DFT results

PBE predicts that an In2PSb(11-20) slab (P3m1) (4.4 Å film) has a conduction band minimum below the vacuum level of 3.6 eV.
PBEsol gives a neutral vacant O site (Va_O) (site 2 of 4) in Mg3O4Zn (Pmm2) (under +0.75% of biaxial strain in the (010) plane ({0001} on the underlying hexagonal axes), 32-atom cell, from the pure elements) a ΔE_f of 5.1 eV.
PBE gives Sb substituting for Si in thortveitite (Sc2Si2O7) (C2/m) (1 in 6) a calculated largest spacing between adjacent energy levels near the Fermi level of 1.940 eV and a calculated energy gap between occupied and unoccupied states of 0.625 eV.
LDA gives a neutral As antisite on the S site (As_S) (site 4 of 4) in aktashite (As4Cu6Hg3S12) (25-atom cell) a calculated energy gap between occupied and unoccupied states of 0.000 eV.
Experimentally, S2Sn (P-3m1) has an electron affinity of 4.16 eV (single crystal, 300 K, slight surface contamination, possible band bending, XPS and IPES). PBE0@PBE gives a two-dimensional crystal of 2H-S2Sn (3 layers) a conduction band minimum below the vacuum level of 4.6 eV.
LDA predicts that the (11-20) surface of SnGe3 (R3m) (4.2 Å film, hydrogen-capped) has a VBM depth below vacuum of 5.0 eV.
PBE gives CaS4Sn3 (Pm-3m) a bulk modulus B of 56 GPa.
PBE predicts that N incorporated on the Se sublattice (N_Se) in Na2Se2Zn (Ibam) (12.5% N) has a cell parameter a of 6.535 Å, a b-axis lattice constant of 11.58 Å, a lattice parameter c of 6.185 Å, a mean dopant-site bond length (CN = 2) of 1.989 Å and a lattice volume change on a per-atom basis of -4.352 %.
PBEsol gives AlGaHfSc (Imma) a D(E) averaged from about 0.4 eV below to about 0.4 eV above E_F of 0.799 states/eV per atom.
PBE gives S incorporated on the N sublattice (S_N) (next to 2 Hf and 4 Ti) in C2Hf3N2Ti (P4mm) (1 in 8) a cell parameter a of 3.239 Å, a lattice parameter c of 9.187 Å, a mean dopant-site bond length (CN = 6) of 2.476 Å and a lattice volume change on a per-atom basis of 2.839 %.
PBEsol gives an AuO2Rb(100) slab (Cmcm) (9.4 Å film) a surface energy per unit area of 0.2 J/m2.
Experimentally, FeNi (P4/mmm) has a volume of 11.49 Å³/atom (diffraction). PBEsol gives L10 FeNi (P4/mmm) an atomic volume of 11 A^3/atom.
PBEsol+D3(BJ) gives a MgO2Zn(010) slab (Pmc2_1) (22.4 Å film) a VBM depth below vacuum of 5.0 eV.
PBEsol predicts that a (10-11)-oriented film of Al2Li3 (about 11 Å thick ({411} on the underlying cubic axes), with Cd for the outermost Li) has a D(E) averaged from about 0.2 eV below to about 0.2 eV above E_F of 0.241 states/eV per atom.
r²SCAN gives Al incorporated on the Si sublattice (Al_Si) in Si2TaTi (P-6m2) (1 in 18) a ΔE_sub of 0.1 eV.
PBEsol predicts that the (001) surface of beta-ZrSi (Cmcm) (9.4 Å film) has a surface energy per unit area of 2.0 J/m2.
PBEsol predicts that a neutral Cu interstitial defect (Cu_i) in O7Sc2SiTi (Cm) (33-atom cell, from the pure elements) has a ΔE_f of 3.3 eV.
PBEsol predicts that a delta′-NTi2(110) slab (5.8 Å film) has an average nearest-neighbour interatomic distance of 1.969 Å, a slab thickness between the outermost nuclei of 4.287 Å and a shortest interatomic distance of 1.905 Å.
PBEsol predicts that Mn incorporated on the Co sublattice (Mn_Co) in CoFeNi (I4mm) (1 in 9) has a D(E) averaged from about 0.4 eV below to about 0.4 eV above E_F of 1.090 states/eV per atom, a DOS spin polarization near E_F of -41.50 %, a cell spin magnetic moment of 44.78 Bohr magnetons and a maximum spin magnetic moment on a single atom of 2.808 Bohr magnetons.
r²SCAN gives a neutral Si vacancy (next to 1 Ge and 3 Si) in GeSi3 (P3m1) (72-atom cell, Si-rich) (remark: doubtful) a ΔE_f of 3.4 eV.
In experiments on O2Ti (Pbcn), the band gap is 3.18 eV (powder, nanostructure, valence-loss EELS and UV-VIS diffuse reflectance). B3LYP predicts that O2Ti-II has a calculated energy band gap of 4.4 eV.
LDA (VWN) gives a HfZr3(11-20) slab (P-6m2) (9.5 Å film) a calculated energy band gap of 0.0 eV.
LDA gives the (010) surface of Cd2Hg3ZnTe6 (Cm) (20.2 Å film) a VBM depth below vacuum of 5.1 eV.
SevenNet-l3i5+D3(BJ) (machine-learned potential) predicts that a neutral vacant Ge site (Va_Ge) in phenacite-type Ge3N4 (28-atom cell, N-rich) has a ΔE_f of 9.0 eV.
LDA predicts that a neutral Cu antisite on the Cr site (Cu_Cr) in CrCuS2 (R3m) (28-atom cell) (remark: doubtful: the moment doesn't fit the electron count, so bands are partly filled on this k-mesh) has a cell spin magnetic moment of 16.14 Bohr magnetons and a maximum spin magnetic moment on a single atom of 3.001 Bohr magnetons.
r²SCAN predicts that B substituting for C (site 2 of 3) in Ti8C5 (R-3m) (1 in 10) has a D(E) averaged from about 0.4 eV below to about 0.4 eV above E_F of 0.494 states/eV per atom.
rVV10 gives Si incorporated on the In sublattice (Si_In) (site 3 of 3) in Bi2In5P3 (I-4m2) (20% Si) a D(E) averaged from about 0.4 eV below to about 0.4 eV above E_F of 0.145 states/eV per atom.
PET-OMAD-S (machine-learned potential) predicts that a PbS2Sn(010) slab (Amm2) (8.1 Å film) has a surface energy per unit area of 0.3 J/m2.
PET-OMAD-S (machine-learned potential) predicts that a neutral vacant Nb site (Va_Nb) (next to 2 C and 2 O) in CNb2O2Se (P2_1) (24-atom cell, from the pure elements) (remark: doubtful: it relaxed to a cell whose proportions differ from the given one's by over 8%) has a ΔE_f of 3.3 eV.
PBEsol gives an O4SiSn(100) slab (P-42_1m) (8.9 Å film) a surface energy per unit area of 1.0 J/m2.
PBEsol gives a neutral vacant Hf site (Va_Hf) in Hf2N7Ti5 (P-1) (28-atom cell, from the pure elements) a ΔE_f of 3.5 eV.
PBEsol gives the (100) surface of tetragonal SrHfO3 (I4/mcm) (11.6 Å film) a conduction band minimum below the vacuum level of 2.2 eV.